## inverse spinel magnesium gallate (space group Imma)
GGA-PBE results
atomic volume: 11 Å^3/atom

## halite (sodium chloride), +2% strain applied along the [001] axis
revPBE results
atomic volume: 25 Å^3/atom
experiment: unstrained NaCl (Fm-3m): volume 22.19 Å³/atom (diffraction)

## rocksalt zirconium nitride, -1.6% strain applied along the [110] axis
rev-vdW-DF2 results
atomic volume: 12 Å^3/atom
experiment: unstrained ZrN (Fm-3m): volume 11.99 Å³/atom (diffraction)

## Hg2BiBr (space group R-3m), at 2 GPa
PET-MAD-S 1.6 (machine-learned potential) results
atomic volume: 29 Å^3/atom

## RhCo (space group R-3m)
GGA-PBE results
atomic volume: 13 Å^3/atom

## monoclinic zirconia (space group P2_1/c)
vdW-DF-C09 results
atomic volume: 12 Å^3/atom
experiment: volume 11.88 Å³/atom (diffraction)

## ordered Ge0.5Si0.5O2 (space group P2_1)
PET-MAD-S 1.6 (machine-learned potential) results
atomic volume: 15 Å^3/atom

## wurtzite GaN (space group P63mc)
DFT-LDA results
atomic volume: 11 Å^3/atom
experiment: volume 11.52 Å³/atom (diffraction)

## InGa3Te2Se2 (space group P3m1)
PET-OMat-S+D3(BJ) (machine-learned potential) results
atomic volume: 28 Å^3/atom

## In2BN3 (space group P6_3mc)
SevenNet-l3i5 (machine-learned potential) results
atomic volume: 13 Å^3/atom

## ordered Hf0.25Ti0.75Si2 (space group C222), ε_biax = -1% in the (001) plane
SevenNet-l3i5 (machine-learned potential) results
atomic volume: 14 Å^3/atom

## Y2MnNiO6 (space group P21/c)
PBE+U results
atomic volume: 11 Å^3/atom